TiTa5C2N (space group Cm), (001) surface / DFT-r2SCAN / specific surface energy: 3.11 J m⁻²
PuTl$_2$O$_4$ (space group Pbam, no. 55) / DFT-HSE06 / computed electronic band gap: 1.66 eV
Ta$_4$C$_3$N (space group Pm$\bar{3}$m, no. 221) / HSEsol / V/N: 10.7 Å³/atom
Fe3Al3Si2 (space group P1), (010) surface / DFT-r2SCAN / r2SCAN molecular adsorption energy of NH$_3$: -1.04 eV
Zn$_{30}$OTe$_{24}$S$_5$ (space group P1, no. 1) / HSEsol / ΔE$_f$: -0.63 eV atom⁻¹
Sr5Sb2As (space group Pnma) / r2SCAN+rVV10 / density ρ: 4.53 g/cc / signed distance to the hull of all other phases (positive above): -24 meV per atom / cohesive energy (E$_{coh}$): 3.57 eV atom⁻¹
CsCl-type RbF / r2SCAN+rVV10 / V/N: 18.7 Å³/atom; vs lab value: RbF (Fm-3m): volume = 22.43 Å³/atom (diffraction)
Sn$_{15}$In$_2$Sr$_{15}$O$_{32}$ (space group Amm2, no. 38) / HSE06+D3 / ΔE$_f$: -1.99 eV atom⁻¹
Al$_6$Na$_8$HSi$_6$O$_{26}$Br (space group P1, no. 1) / DFT-HSE06 / computed electronic band gap: 4.85 eV
BiScO4 (space group I41md) / DFT-HSE06 / computed direct gap E$_g$^dir: 1.36 eV
NaAlSi2N4 (space group Pc), (010) surface / r2SCAN+rVV10 / E$_{vac}$ − E$_{VBM}$ (semilocal DFT): 4.65 eV / CBM depth below vacuum (semi-local functional): 0.75 eV
Al$_2$InZnAsSe$_4$ (space group C2, no. 5) / r2SCAN+rVV10 / shear modulus μ: 27 GPa / E: 69 GPa